First-principles data

| Compound | Symmetry | Case | Functional | Remark | Result | experiment |
|---|---|---|---|---|---|---|
| gallium nitride (GaN) | - | nickel interstitial defect, defect charge +2, spin magnetic moment 2 μ_B | r2SCAN + T-matrix | not checked against measurements; the defect's scattering is probably a little low; a weak resonance can come from the cell's size; leaves out scattering by the defect's spin or reorientation | resonance frequency for phonon scattering 3.4 THz | - |
| iridium silicide (IrSi) | Pnma | (100) face, outer planes as cut: Si/Ir2/Si/Si at depths of 0.0/1.0/2.0/2.8 Å, axes: 5.6 × 3.3 × 6.3 Å | rev-vdW-DF2 | not checked against measurements | E_vac − E_F 5.1 eV | IrSi (Pnma): work function 5.08 eV (photoemission in UHV) |